HfPdSi (No. 62) ((001) biaxial strain, ε∥ = +3%, ε⊥ = 0) was studied in DFT (r2SCAN), where its mean distance to the nearest neighbour equals 2.604 Å, its shortest distance from Pd to its first shell of neighbours equals 2.513 Å and its longest distance from Pd to its first shell of neighbours equals 3.169 Å.
Within DFT-PBEsol, EuMgAl3 (I-4m2) is found to have a density of 3.928 g/cm³, a mean distance to the nearest neighbour of 2.757 Å, a lattice constant a of 4.324 Å, a lattice constant c of 11.63 Å and a mean distance from the Eu site to its 16 nearest neighbours of 3.465 Å.
Within r²SCAN-L, Ba2Mg6Si2Ge (No. 44) is found to have a density of states within about 0.4 eV of the Fermi level of 0.374 states/eV per atom.
Within WC, LaLuGeN2O2 (No. 156) (remark: doubtful: it includes the strain energy of another functional's geometry) is found to have an energy of formation of -1.70 eV/atom.
TiReSTe3 (P3m1) was studied in DFT (LDA), where its density of states within about 0.2 eV of the Fermi level equals 0.626 states/eV per atom.
Within PET-OMAD-S (machine-learned potential), InTaO4 (No. 63) ((001) plane strained biaxially by -0.8%) is found to have an energy relative to the unstrained cell of 0.956 meV/atom and a mean in-plane stress, positive in tension of -1.303 GPa.
HfTi2S4Se2 (No. 164) (using the HfZr2S4Se2 cell parameters) was studied in DFT (LDA), where its theoretical smallest direct gap equals 0.236 eV.
Within DFT-PBEsol, Ba3CaTe4 (No. 123) is found to have an elastic constant C13 of 9.85 GPa, an elastic constant C33 of 81.62 GPa, an elastic constant C44 of 11.79 GPa, a Poisson's ratio (Hill average) of 0.265, a longitudinal speed of sound in a polycrystal of 3.401 km/s and a transverse speed of sound in a polycrystal of 1.923 km/s.
Within optB88-vdW, HfPtS2Se2 (No. 8) is found to have a lowest optical phonon at the zone centre (negative if imaginary) of 58.12 cm⁻¹.
Within DFT-PBEsol, Eu2O2Se (P-3m1) (+4.5% uniaxial strain along [11-20], other dimensions held) is found to have a mean distance to the nearest neighbour of 2.453 Å, a shortest distance from Se to its first shell of neighbours of 3.027 Å and a longest distance from Se to its first shell of neighbours of 3.085 Å.
Within r²SCAN+rVV10, HfZrGe2O8 (Cm) is found to have a hole mass (harmonic mean over directions) of 2.389 m_e.
Within SevenNet-0 (machine-learned potential), YbNi2Ge2 (No. 139) (+3% strain applied along the [001] axis) is found to have an energy relative to the unstrained cell of 2.313 meV/atom and a uniaxial stress, positive in tension of 1.566 GPa.
Within DFT (r2SCAN), PbMoF6 (R-3) (remark: doubtful) is found to have a theoretical band gap of 0.00 eV.
Within r²SCAN+D3(BJ), C18H4Cl4As4S4 (No. 2) (at p = 1 GPa) is found to have a lattice constant a of 6.920 Å, a lattice constant b of 8.281 Å, a lattice constant c of 9.863 Å, a density of 2.595 g/cm³, a mean distance to the nearest neighbour of 1.453 Å and a shortest distance from H to its first shell of neighbours of 1.081 Å.
Within DFT (r2SCAN), Lu2ScInN (No. 123) is found to have a density of 8.911 g/cm³, a mean distance to the nearest neighbour of 2.479 Å, a lattice constant a of 4.658 Å, a lattice constant c of 4.498 Å and a mean distance from the Lu site to its 2 nearest neighbours of 2.329 Å.
UCoGa5 (No. 123) ((001) plane strained biaxially by +1.5%) was studied in DFT-PBEsol, where its volume equals 16.8 Å³/atom. Experiment gives unstrained UCoGa5 (P4/mmm) a volume of 17.24 Å³/atom (diffraction).
Within PBEsol+D3(BJ), C8H6S2 (No. 14) (uniaxial ε_[001] = +1.5%, ε⊥ = 0) is found to have a mean electron mass of 3.02 m_e.
Mg2Sc2S3Te2 (No. 164) was studied in BEEF-vdW, where its volume equals 27.3 Å³/atom.
Within r²SCAN+rVV10, PbAg2C2O6 (No. 147) is found to have a theoretical smallest direct gap of 3.256 eV.
O (No. 92) was studied in rVV10, where its density equals 1.507 g/cm³. Measurements on O2 (solid) find a density of 1.512 g/cm³ (30 K).
CoPt2Cu2Al (No. 42) was studied in DFT (r2SCAN) (remark: doubtful: it includes the strain energy of another functional's geometry), where its energy of formation equals -0.03 eV/atom.
Cu2ZnSnSe4 (No. 121) (strained +2.25% in shear between [110] and [001]) was studied in DFT (r2SCAN), where its energy relative to the unstrained cell equals 1.357 meV/atom and its shear stress equals 0.832 GPa.
Ag2MnSO6 (No. 146) was studied in LAK, where its largest spin moment on one atom equals 2.897 μB.
Within DFT-PBEsol, TiCuNiGa (No. 216) is found to have a bulk modulus of 168 GPa.
Y6As5S (No. 12) was studied in SevenNet-0 (machine-learned potential), where its volume equals 24.3 Å³/atom.
Within DFT (r2SCAN), Ca2AlNbO6 (No. 225) (using the Sr2AlNbO6 cell parameters) is found to have a shear modulus (Hill average) of 99.33 GPa, a Young's modulus (Hill average) of 245.9 GPa, an elastic constant C11 of 279.2 GPa, an elastic constant C12 of 94.81 GPa and an elastic constant C44 of 104.4 GPa.
Cu2GaAlO4 (No. 164) ((0001) plane strained biaxially by +1.6%) was studied in revTPSS, where its mean electron mass equals 0.52 m_e.
Within DFT (r2SCAN), Co2NiIn3 (No. 123) (remark: doubtful) is found to have an energy of formation of 0.06 eV/atom.
TiTe3 (No. 123) ((110) plane strained biaxially by +1%) was studied in DFT-PBEsol, where its volume equals 27.9 Å³/atom.
Within SCAN0, C26H16O2 (No. 14) (at p = 1.5 GPa) is found to have a theoretical smallest direct gap of 3.210 eV.
Ti2Ir2Co2CdGa (No. 115) was studied in PBEsol+DMFT, where its largest lasting moment of a d shell in the paramagnet equals 0.354 μB, its largest instantaneous moment of a d shell equals 1.581 μB and its mass enhancement of the quasiparticles equals 1.578.
YGa2Sb (P4/mmm) was studied in SevenNet-l3i5 (machine-learned potential), where its bulk modulus equals 56 GPa.